According to r2SCAN, Ti6TlInN2 (P4/mmm, no. 123) has a formation energy of -0.93 eV per atom. At the PBEsol level, TiNi6Ge6 (P6/mmm) shows an elastic constant C13 of 114.1 GPa, an elastic constant C33 of 373.1 GPa, an elastic constant C44 of 75.20 GPa, a largest spin moment on one atom of 0.362 μB, a Poisson's ratio (Hill average) of 0.304 and a longitudinal speed of sound in a polycrystal of 5.737 km/s. According to optB88-vdW, Ga4N2PAs (P3m1, no. 156) (ordered, space group P3m1, 20% unlike pairs) has a density of states within about 0.4 eV of the Fermi level of 0.069 states/eV per atom. According to PBEsol, SnSi2O6 (C222, no. 21) (ordered, space group C222, 33% unlike pairs) has a formation energy of -2.33 eV per atom. According to HSE06, Zr2Pd2Sn (P4/mbm, no. 127) has a calculated band gap of 0.00 eV. According to HSE06, PdNiGe2 (P21/m, no. 11) (pressure: 12 GPa) has a density of states within about 0.2 eV of the Fermi level of 0.241 states/eV per atom. At the PET-OMat-S (machine-learned potential) level, V3TeSe5 (Cm, no. 8) (remark: doubtful: it includes the strain energy of another functional's geometry) shows a formation energy of -0.64 eV per atom. At the LDA level, KFeO3 (Pm-3m) (spins up-up-down) shows a density of states within about 0.4 eV of the Fermi level of 0.626 states/eV per atom, a spin polarisation near the Fermi level of 0.25 %, a largest spin moment on one atom of 2.051 μB and an energy relative to the parallel start of 63.22 meV per Fe atom. According to r2SCAN+rVV10, Sc2LiCu2 (I4/mmm) has a density of states within about 0.2 eV of the Fermi level of 0.422 states/eV per atom. According to r2SCAN, Rb2FeF5 (P4/mmm, no. 123) has a volume of 18.9 Å³ per atom. Experiment gives Rb2FeF5 (Pnma) a volume of 16.48 Å³/atom (diffraction). At the PBEsol level, Zr5As4 (P63/mcm, no. 193) shows a formation energy of -1.09 eV per atom. At the HSE06 level, scheelite-type PbWO4 (I41/a, no. 88) (uniaxial strain ε = +0.5% along [001]) shows a calculated band gap of 4.54 eV. Measurements on unstrained PbWO4 (I41/a) find an optical gap of 4.3 eV (exciton peak from polarized reflectivity). At the LDA level, NpCuSbO (P4/nmm, no. 129) shows a formation energy of -1.27 eV per atom. At the DD-r2SCANH level, sphalerite ZnSe ([110], [001] shear strain component = +2.4%) shows a calculated smallest direct gap of 2.523 eV. When unstrained ZnSe (F-43m) is measured, the band gap is 2.58 eV (298 K, direct). At the LDA level, Sc4Li3Zn (P4/mmm, no. 123) shows a density of states within about 0.2 eV of the Fermi level of 1.375 states/eV per atom. At the PBEsol+DMFT level, ScHfIrCo (F-43m, no. 216) ((110)-plane biaxial strain: -1%) shows a largest lasting moment of a d shell in the paramagnet of 0.598 μB, a largest instantaneous moment of a d shell of 1.494 μB and a mass enhancement of the quasiparticles of 1.820. At the PBEsol level, Fe4CoIn2 (R-3m, no. 166) shows a mean distance to the nearest neighbour of 2.452 Å, a lattice constant a of 4.207 Å, a lattice constant c of 18.31 Å and a mean distance from the In site to its 14 nearest neighbours of 2.796 Å. At the PET-OMat-S (machine-learned potential) level, ScCo3B2 (P6/mmm, no. 191) ([11-20], [0001] shear strain component = +2.25%) shows an energy relative to the unstrained cell of 2.430 meV/atom and a shear stress of 3.349 GPa. At the PET-OMat-S (machine-learned potential) level, Al4N3P (Amm2, no. 38) shows a bulk modulus of 140 GPa. At the HSE06 level, ZnAl2SnO6 (R3, no. 146) (ordered, space group R3, 77% unlike pairs) shows a density of 5.637 g/cm³, a mean distance to the nearest neighbour of 1.914 Å, a lattice constant a of 5.034 Å and a lattice constant c of 26.90 Å. At the r2SCAN level, Ir3Te4 (R-3m, no. 166) ((11-20)-plane biaxial strain: +1.6%) shows a density of states within about 0.2 eV of the Fermi level of 0.875 states/eV per atom, an energy relative to the unstrained cell of 2.215 meV/atom and a mean in-plane stress, positive in tension of 0.986 GPa. According to SevenNet-0 (machine-learned potential), LaAu3O4 (Pm-3n, no. 223) has a lowest optical phonon at the zone centre (negative if imaginary) of -167.7 cm⁻¹. According to PET-OMat-S (machine-learned potential), SmCoGe (P4/nmm, no. 129) has a bulk modulus of 70 GPa. According to r2SCAN, Ba2Cu2STeF2 (P4mm, no. 99) has a formation energy of -2.21 eV per atom. According to SCAN+rVV10, ScAlPAs (Cm, no. 8) has a volume of 20.6 Å³ per atom. At the HSE06 level, Nb3Ni2Si3Ge (Cm, no. 8) shows a volume of 14.1 Å³ per atom. According to PBEsol, TaRuPd4 (F-43m, no. 216) has a bulk modulus of 230 GPa. According to LDA, Ag3CuSe2 (R32, no. 155) ((11-20)-plane biaxial strain: -1.5%) has a volume of 19.4 Å³ per atom. At the SevenNet-0 (machine-learned potential) level, TaNb3Au8 (Immm, no. 71) shows a volume of 17.7 Å³ per atom. At the PBEsol level, V3Rh3Co2 (Immm, no. 71) (pressure: 12 GPa) shows a longest distance from Co to its first shell of neighbours of 2.539 Å and a change in volume of -4.146 %. According to PET-MAD-S 1.6 (machine-learned potential), hexagonal Pd2Ge (P-62m) has a shear modulus (Hill average) of 35.51 GPa, a Young's modulus (Hill average) of 99.00 GPa, an elastic constant C11 of 212.6 GPa, an elastic constant C12 of 145.1 GPa, an elastic constant C13 of 145.4 GPa and an elastic constant C33 of 151.2 GPa. According to HSE12s, CoPt5Si3 (I-4m2, no. 119) has a calculated band gap of 0.00 eV.